MgV2O5 (Cmcm) was studied in HSE, where its V/N equals 12.6 A^3/atom.
Within r²SCAN, CaZn2Ge2 (I4/mmm) is found to have a V/N of 19.1 A^3/atom. Measurements on it find a volume of 19.23 Å³/atom (diffraction).
Within r²SCAN, Sc2Cr2TiO8 (C2/m) is found to have a V/N of 10.8 A^3/atom.
Y3Fe (Pnma) (spin-restricted) was studied in r²SCAN, where its V/N equals 25.8 A^3/atom.
CaTiF5 (C2/c) was studied in r2SCAN+U+rVV10, where its V/N equals 14.8 A^3/atom. Measurements on it find a volume of 14.94 Å³/atom (293 K, diffraction).
Within r2SCAN+U, LiV4O10 (Pmn21) is found to have a V/N of 12.2 A^3/atom.
Cd2ZnSe2S (Cmc21) was studied in r²SCAN, where its V/N equals 25.4 A^3/atom.
RbCrF6 (R-3) was studied in r2SCAN+U, where its V/N equals 14.9 A^3/atom.